Calculated properties

compound	space group	case	method	remark	result	expt.
zinc-blende BAs	-	(110) plane strained biaxially by +2%, remaining dimensions unchanged	LDA	-	theoretical smallest direct gap 2.969 eV	unstrained BAs (zinc blende, F-43m): smallest direct gap = 4.12 eV (300 K, spectroscopic ellipsometry)
WRh4Al3	P4/mmm	-	r2SCAN	-	theoretical band gap 0.00 eV	-
orthorhombic CdZn3SeTe3	Pmm2	-	r2SCAN+rVV10	-	formation energy -0.58 eV/atom	-
Ba2IrZnO6	Fm-3m	at 3 GPa	MACE-MPA-0 (machine-learned potential)	not the ground state	volume 13.6 Å³/atom	-
AlPt	Pmma	-	WC	-	density of states within about 0.4 eV of the Fermi level 0.322 states/eV per atom	-
orthorhombic In2Ga2AsSb3	Pmm2	biaxial ε_∥ = -2%, (100) plane	SevenNet-0 (machine-learned potential)	without LO-TO splitting	highest zone-center phonon 198 cm-1	-
galena (PbS)	-	biaxial ε_∥ = -1%, (111) plane	LDA	without LO-TO splitting	highest zone-center phonon 89 cm-1	unstrained PbS (Fm-3m): highest zone-centre phonon = 65 cm⁻¹ (at 300 K)
trigonal Al3NPAs	P3m1	-	r2SCAN	-	formation energy -0.62 eV/atom	-
spinel ZnGa2O4	Fd-3m	ε = +3% along [110], all other strain components zero	B1WC	-	theoretical band gap 3.78 eV	-
rhombohedral Sc2C3N6	R-3c	-	M05-2X	-	theoretical smallest direct gap 7.740 eV	-
cubic Li-Zr-Rh-Pb compound LiZrRhPb	F-43m	-	PBEsol	-	bulk modulus 127 GPa	-
Zn3SnSe4	I-42m	-	PET-OMat-S (machine-learned potential)	-	formation energy -0.53 eV/atom	-
CdMg4S2Se3	R3m	-	MACE-MPA-0+D3(BJ) (machine-learned potential)	-	formation energy -1.19 eV/atom	-
monoclinic yttrium silver tin sulfide (YAgSn2S4)	P2/m	-	LDA	doubtful: the gap is so narrow that the bands may be inverted	hole mass (harmonic mean over directions) 0.230 m_e	-
TiNbZn2	P4/mmm	-2% uniaxial strain along [100]	HSE12	without LO-TO splitting	highest zone-center phonon 301 cm-1	-
cubic Sr-Ag compound SrAg5	F-43m	same cell size and shape as CaAg5	vdW-DF	-	density of states within about 0.2 eV of the Fermi level 0.440 states/eV per atom	-
tetragonal Sr2SiAl7	P-4m2	-	PBEsol	-	lowest optical phonon at the zone centre (negative if imaginary) 34.08 cm⁻¹; resistivity from phonons at 300 K (in the basal plane) 23.29 μΩ cm; electron-phonon coupling constant λ 0.510; electrons' mean free path at 300 K 6.689 nm	-
tetragonal AgPF4	P4/mmm	-	r2SCAN	without LO-TO splitting	highest zone-center phonon 420 cm-1	-
tetragonal Nb-Rh-Co compound NbRhCo2	P4/mmm	-	r2SCAN	-	resistivity at 300 K 10.2 μΩ cm	-
tetragonal Co-Zn compound Co3Zn	P4/mmm	-	HSE06	-	volume 12.1 Å³/atom	-
tetragonal Sr2IBr3	P-4m2	same cell size and shape as Ba2IBr3	HSE06	-	theoretical band gap 4.40 eV	-
tetragonal magnesium zinc tin arsenide (MgZnSn2As4)	I-4	-	PBEsol	-	formation energy -0.20 eV/atom	-
monoclinic lanthanum silver selenide (LaAgSe2)	P2/m	-	vdW-DF2	doubtful	electron effective mass 0.40 m_e	-
monoclinic Ag2SiS3	P2_1/c	-	LDA	-	theoretical smallest direct gap 1.426 eV	-